Q: What does WC give for copper gallium chloride (CuGaCl4) (space group Cmmm, no. 65) (under 6 GPa pressure)?
A: The calculated E_gap is 0.3 eV.

Q: What does PBE0@PBE give for ordered Sn0.5Si0.5O2 (space group P21, no. 4) ((010) biaxial strain, ε = -1%) (remark: doubtful: the step to a band edge, which was taken from another method's bands, may not hold here)?
A: The calculated E_gap is 5.0 eV.

Q: What does GGA-PBEsol give for scandium gallium aluminum antimonide (Sc2GaAl2Sb5) (space group Cc, no. 9)?
A: The calculated E_gap is 0.7 eV.

Task: estimate the DFT-LDA result for In3AsSb2 (space group I4/mmm, no. 139) ((001) biaxial strain, ε = -1.5%).
Answer: calculated E_gap 0.0 eV

Task: estimate the HSE03 result for BaMnSb2 (space group I4/mmm) (-0.75% uniaxial strain along [001]).
Answer: calculated E_gap 0.0 eV

Task: estimate the DFT-LDA result for ordered Ge0.25Si0.75 (space group P3m1, no. 156) ((10-10) biaxial strain, ε = +1%).
Answer: calculated E_gap 0.2 eV

Task: estimate the GW (G₀W₀@PBE) result for Zr2GeSiO8 (space group I-4).
Answer: calculated E_gap 5.8 eV

As measured, unstrained InP (cubic (-43m), F-43m) has a band gap of 1.35 eV.
Q: What does GW (G₀W₀@LDA) give for indium phosphide (InP) (uniaxial [110] strain of -1.5%)?
A: The calculated E_gap is 1.2 eV.

In the lab, Ga2AlN3 (alloy, P63mc) shows a band gap of 4.09 eV (film, photoluminescence peak).
Task: estimate the PBE0@PBE result for gallium aluminum nitride (Ga2AlN3) (space group P63mc, no. 186).
Answer: calculated E_gap 4.5 eV

Task: estimate the HSE result for AlSi2TaO8 (space group I-4m2, no. 119).
Answer: calculated E_gap 5.5 eV

Q: What does HSE give for MgAgAs-type TiPtGe ((001) biaxial strain, ε = +0.8%)?
A: The calculated E_gap is 1.6 eV.

Q: What does DFT-LDA give for a sheet of Ca2CuO2Br2 (+1.6% biaxial strain in its plane)?
A: The calculated E_gap is 0.0 eV.

Task: estimate the LAK result for ordered Ge2.5Si0.5N4 (space group I-4, no. 82) ((001) biaxial strain, ε = -1.5%).
Answer: calculated E_gap 3.1 eV

Task: estimate the HSE06@PBE result for SnGe2Se3 (space group Cm, no. 8).
Answer: calculated E_gap 0.5 eV

Q: What does HSE06@PBE give for HfWO5 (space group I4mm)?
A: The calculated E_gap is 3.3 eV.

As measured, unstrained VMoO5 (P4/n) has a band gap of 1.6 eV (photoacoustic spectroscopy).
Q: What does DFT-LDA give for VMoO5 (space group P4/n) (+1.2% shear strain between [001] and [110])?
A: The calculated E_gap is 0.0 eV.

Q: What does GW (G₀W₀@PBE) give for gallium scandium aluminum nitride (Ga3ScAl2N6) (space group P31m, no. 157)?
A: The calculated E_gap is 3.9 eV.

Task: estimate the GW (G₀W₀@PBE) result for ordered Al0.5Ga0.5N (space group P3m1, no. 156) ((11-20) biaxial strain, ε = -1%).
Answer: calculated E_gap 4.4 eV

Q: What does HSE06@PBE give for lithium bismuth iodide (LiBiI4) (space group Imma, no. 74) ((001) biaxial strain, ε = -1%)?
A: The calculated E_gap is 2.4 eV.

Task: estimate the GGA-PBEsol result for potassium magnesium hafnium oxide (K2MgHfO4) (space group C2/m, no. 12) (uniaxial [001] strain of +1%).
Answer: calculated E_gap 3.8 eV

Q: What does GGA-PBE give for Si4GeC3 (space group P-43m, no. 215) ((001) biaxial strain, ε = -3%)?
A: The calculated E_gap is 0.0 eV.

Task: estimate the GFN1-xTB (tight binding) result for AlB6N4P3 (space group Cm, no. 8).
Answer: calculated E_gap 0.0 eV

Task: estimate the HSE03 result for barium scandium zirconium oxide (BaSc2ZrO6) (space group R32, no. 155).
Answer: calculated E_gap 4.3 eV

As measured, unstrained MnGeN2 (Pna21) has a band gap of 2.5 eV (powder, diffuse reflectance).
Q: What does GGA-PBE give for MnGeN2 (space group P3m1, no. 156) ((0001) biaxial strain, ε = -2%) (remark: not the ground state)?
A: The calculated E_gap is 0.0 eV.

Task: estimate the r²SCAN result for an ultrathin sheet of scandium chloride (ScCl3) (fixed FeCl3 cell).
Answer: calculated E_gap 4.2 eV

Task: estimate the GW (G₀W₀@PBE) result for tetragonal PbTiO3 (uniaxially strained by +1.5% along [110], zero transverse strain).
Answer: calculated E_gap 3.8 eV

Experimentally, Al0.25Ga0.25In0.5P (alloy, F-43m) has a band gap of 2.25 eV (disordered alloy, at direct-indirect crossover composition).
Q: What does TASK give for indium gallium aluminum phosphide (In2GaAlP4) (space group P3m1, no. 156) (P3m1 ordering, 40% unlike pairs)?
A: The calculated E_gap is 1.8 eV.

Q: What does PBE0@PBE give for cubic K2SnCl6 (space group Fm-3m, no. 225) (uniaxial [111] strain of -1%)?
A: The calculated E_gap is 4.5 eV.

When ZnS (P63mc) is measured, the band gap is 3.85 eV (4H).
Q: What does GLLB-SC give for 4H-ZnS (initially P63mc, polymorph 2)?
A: The calculated E_gap is 3.7 eV.

When PtCu3 (Pm-3m) is measured, the band gap is 0 eV (ordered L1_2, metallic, no gap).
Q: What does DFT-LDA give for intermetallic PtCu3 (space group Pm-3m, no. 221)?
A: The calculated E_gap is 0.0 eV.

Task: estimate the DFT-LDA result for HfTiGeSi3 (space group C2, no. 5) (shear strain of +4.5% between the [001] and [010] directions).
Answer: calculated E_gap 0.0 eV

Q: What does PW91 give for scandium platinum silicide (Sc2Pt3Si2) (space group Pbam, no. 55)?
A: The calculated E_gap is 0.0 eV.